CAM-B3LYP predicts that Ag$_{2}$MnSeO$_{6}$ (R3) (up-up-down spin configuration) has a largest spin moment on one atom of 2.888 μB and an energy relative to the parallel start of 0.320 meV per Mn atom.
r²SCAN+D3(BJ) predicts that H$_{2}$VO$_{3}$ (C2/c) (ferromagnetic) has a largest spin moment on one atom of 1.064 μB.
PBEsol+SOC predicts that KLiMnCl$_{6}$ (P312) has a largest spin moment on one atom of 2.853 μB and a largest orbital moment on one atom, in size of 0.000 μB.
vdW-DF predicts that Ba3NiO4 (R-3c) (-0.5% biaxial strain in the (0001) plane) has a largest spin moment on one atom of 1.253 μB.
HISS gives TaVTi$_{2}$Se$_{8}$ (P-1) a largest spin moment on one atom of 1.900 μB.
hybrid DFT (HSE06) predicts that Ba2MnWO6 (Fm-3m) (at 10 GPa) has a largest spin moment on one atom of 4.524 μB. As measured, Ba2MnWO6 (Fm-3m) has an ordered moment of 4.5 μB (for Mn, give or take 0.1, at 2 K, by neutron diffraction, on a powder).
AM05 gives PtMn (P4/mmm) a largest spin moment on one atom of 3.413 μB. In the lab, it shows an ordered moment of 4.3 μB (powder, for Mn, 295 K, neutron diffraction).
DFT (r2SCAN) predicts that UCoAl (P-62m) (+1.5% equibiaxial strain in (0001)) (remark: doubtful: a reported test of magnetic order or of stability may not show what is said of it) has a largest spin moment on one atom of 1.838 μB.
PBE+U predicts that NaNiTi$_{2}$F$_{11}$ (C2/m) has a largest spin moment on one atom of 1.850 μB.
DFT (PBEsol) gives NiGeO3 (R-3) (on the lattice of NiTiO3) a largest spin moment on one atom of 1.534 μB.
DFT (PBEsol) gives Mn$_{2}$Fe$_{3}$Pt$_{2}$Pd (Pmm2) (remark: not the ground state) a largest spin moment on one atom of 3.498 μB.
optB86b-vdW+U predicts that UO$_{2}$Br (Cmcm) has a largest spin moment on one atom of 1.080 μB.
r²SCAN+rVV10 predicts that FeSbO4 (I41md) (-1.2% biaxial strain in the (001) plane) (remark: doubtful: the result may have an error that comes from the set-up or the analysis) has a largest spin moment on one atom of 4.000 μB.
rMGGAC gives MnPdPtO$_{6}$ (P312) a largest spin moment on one atom of 2.977 μB.
r²SCANh predicts that RbCrVCl6 (P-31c) has a largest spin moment on one atom of 3.048 μB.
Hartree-Fock predicts that cubic perovskite TlNiF$_{3}$ (+2% equibiaxial strain in (110)) has a largest spin moment on one atom of 1.920 μB.